Calculated properties

| formula | symmetry | theory | cell volume per atom [A^3/atom] | measured |
|---|---|---|---|---|
| RuTbAsO | P4/nmm, #129 | r2SCAN | 16.4 | volume = 16.35 Å³/atom (295 K, diffraction) |
| Al<sub>2</sub>Zn<sub>3</sub>Ag<sub>6</sub> | R-3m, #166 | r2SCAN | 16.1 | - |